First-principles data

Compound & Space group & System & Theory & Result & experiment \\
\hline
In$_3$PAs$_2$ & P3m1 & - & DFT (LDA) & calculated VBM–CBM gap 0.0 eV & In3PAs2 (alloy, F-43m): band gap 0.7 eV (0 K, transmission edge and photoluminescence) \\
Li2MgPb & P63/mmc & +1.2% biaxial strain in the (10-10) plane & DFT-PBEsol & strain energy per atom 1.039 meV/atom; average in-plane normal stress (+ tensile, − compressive) 0.691 GPa & - \\
galena (lead monosulfide) & - & pressure: 4 GPa & SevenNet-0 (machine-learned potential) & mean atomic volume 25 Å^3/atom & PbS (Fm-3m) at ambient pressure: volume 25.86 Å³/atom (120 K, diffraction) \\
YAlO3 & R-3c & at 2.5 GPa & DFT (LDA) & calculated min. direct gap 5.137 eV & - \\